Computed values

We ran HSE06 on a neutral Se vacancy (site 1 of 4) in W3MoSe8 in Pmm2 (24-atom cell) and found that its calculated widest DOS gap near the Fermi level E_F is 1.071 eV and its calculated energy gap between occupied and unoccupied states is 1.071 eV.

We ran r²SCANh on a boron-for-silicon substitution (BSi) (site 2 of 2) in alpha-Si₃N₄ (on 1 of 12 sublattice sites) and found that its calculated widest DOS gap near the Fermi level E_F is 5.322 eV and its calculated energy gap between occupied and unoccupied states is 0.000 eV. In the lab, undoped Si3N4 (P31c) shows an optical gap of 5.6 eV (powder, diffuse reflectance edge).

We ran LAK on ordered Ga₀.₅Al₀.₅N in P3m1, trigonal (+0.5% biaxial strain in the (0001) plane) and found that its calculated widest DOS gap near the Fermi level E_F is 3.784 eV and its calculated energy gap between occupied and unoccupied states is 3.784 eV.

When a neutral zinc antisite on the tellurium site (ZnTe) (next to 4 Zn) in ordered Mg₀.₂Zn₀.₈Se₀.₆Te₀.₄ in Cm, monoclinic (supercell size: 30 atoms) is calculated with PBEsol, the calculated widest DOS gap near the Fermi level E_F is 0.544 eV and the calculated energy gap between occupied and unoccupied states is 0.544 eV.

We ran PBE0 on MgGe2Br6 in P-3m1 and found that its calculated widest DOS gap near the Fermi level E_F is 3.801 eV and its calculated energy gap between occupied and unoccupied states is 3.801 eV.

When PbAlS₂F in P4/mmm, tetragonal is calculated with PBE, the calculated widest DOS gap near the Fermi level E_F is 0.299 eV and the calculated energy gap between occupied and unoccupied states is 0.299 eV.

We ran PBE0 on Zn substituting for In in beta-InSe in P63/mmc (1 in 16) and found that its calculated widest DOS gap near the Fermi level E_F is 0.844 eV and its calculated energy gap between occupied and unoccupied states is 0.000 eV. Experimentally, undoped InSe (P63/mmc) has a band gap of 1.28 eV.

We ran HSE06 on a neutral O vacancy (next to 1 As) in Li6SbAsO8 in P2 (32-atom cell) and found that its calculated widest DOS gap near the Fermi level E_F is 4.075 eV and its calculated energy gap between occupied and unoccupied states is 4.075 eV.